* hexagonal Pb2SnTa3Se6 [P-62m]: PBEsol formation energy from the elements -0.68 eV atom⁻¹
* monoclinic HgBeS2 [Cm], +0.75% biaxial strain in the (001) plane: r²SCAN (remark: without LO-TO splitting) ω_max(Γ) 544 cm^-1
* hexagonal InTaS2 [P-6m2], +1.2% uniaxial strain along [0001]: WC calculated bandgap 0.00 eV
* ZnSnSSe [R-3m]: PBEsol atomic volume 20.8 Å^3/atom
* Sc3IrRh2Ga3 [P-62m]: r²SCAN atomic volume 16.5 Å^3/atom
* Na2HgSiS3Se [Cm]: GW (G0W0 from PBE) calculated smallest direct gap 2.754 eV
* cubic IrZrSb [F-43m]: PET-OMAD-S (machine-learned potential) lowest q = 0 optical phonon frequency ν_opt (minus sign if imaginary) 161.7 cm^-1, lattice thermal conductivity (κxx + κyy + κzz)/3 at 300 K 14.99 W/(m·K), κl,avg (300 K, no isotope scattering) 15.31 W/(m·K); vs expt.: thermal conductivity = 9.5 W/(m K) (polycrystal, 97% dense, 300 K, laser flash)
* ZrGeO4 [Cmmm]: PBEsol transverse acoustic velocity vT in polycrystalline form 4.348 km s⁻¹, θD from elastic constants 646.5 K
* tetragonal MoHfN [P4/nmm]: PBEsol+DMFT largest screened d-shell local moment in the paramagnetic phase 0.043 Bohr magnetons, max. d-shell μ_inst 1.726 Bohr magnetons, QP mass enhancement 1.067
* half-Heusler PbPtZr: MS1 hole effective mass (harmonic mean over directions) 0.323 m_0
* tetragonal Ni2LaAs2 [I4/mmm], +1.5% biaxial strain in the (001) plane: HSE06 atomic volume 17.2 Å^3/atom
* cubic Cu3Te [Pm-3m]: optB86b-vdW near-Fermi-level density of states (DOS, window half-width ≈ 0.2 eV) 0.218 states/eV per atom, Fermi velocity averaged over the Fermi surface 9.479 10⁵ m/s
* chalcopyrite CuGaS2 [I-42d], -1.5% biaxial strain in the (001) plane: PET-MAD-S 1.6 (machine-learned potential) (remark: without LO-TO splitting) ω_max(Γ) 353 cm^-1; vs expt.: unstrained CuGaS2 (chalcopyrite, I-42d): highest zone-centre phonon = 372 cm⁻¹ (Raman spectroscopy)
* orthorhombic TaSi [Pnma], +0.5% uniaxial strain along [001]: r²SCAN lowest q = 0 optical phonon frequency ν_opt (minus sign if imaginary) 98.65 cm^-1
* orthorhombic SnCuSb [Pmn2_1]: r2SCAN+rVV10 near-Fermi-level density of states (DOS, window half-width ≈ 0.2 eV) 0.377 states/eV per atom
* tetragonal Ag2Mn [P4/nmm]: optB88-vdW (remark: not the ground state; doubtful) spin polarisation near the Fermi level 12.01 %
* cubic Laves phase Ni2La: PBEsol+SOC near-Fermi-level density of states (DOS, window half-width ≈ 0.2 eV) 0.595 states/eV per atom
* TaWN2 [Pmc21], on the lattice of TaNbN2: r²SCAN mean nearest-neighbor separation 2.015 Å, mean W-site bond distance (CN = 4) 2.018 Å
* triclinic SnCaBa [P-1]: PET-OMAD-S (machine-learned potential) frequency of the highest optical mode at Γ in the computed cell 162.8 cm^-1
* orthorhombic MoWTi2S2Se6 [Pmm2], -2% biaxial strain in the (010) plane: PBEsol+DMFT largest screened d-shell local moment in the paramagnetic phase 0.188 Bohr magnetons, max. d-shell μ_inst 1.754 Bohr magnetons, QP mass enhancement 1.075
* orthorhombic BiSbOSe2 [Cmc2_1]: LDA (remark: doubtful: it includes the strain energy of another functional's geometry) mixing enthalpy with respect to Cmc21 Bi2OSe2 and Cmc21 Sb2OSe2 14.71 meV/atom
* SrNiSi [P4/nmm], +1% biaxial strain in the (001) plane, other dimensions held: r²SCAN (remark: without LO-TO splitting) ω_max(Γ) 351 cm^-1
* monoclinic AgKO2 [C2/c], +1% biaxial strain in the (001) plane: PBEsol lowest q = 0 optical phonon frequency ν_opt (minus sign if imaginary) 92.66 cm^-1, average high-frequency dielectric constant 3.795, mean long-wavelength refractive index 1.948
* tetragonal Bi5In2Ga3 [I-4m2], +0.8% biaxial strain in the (100) plane: r²SCAN atomic volume 34.9 Å^3/atom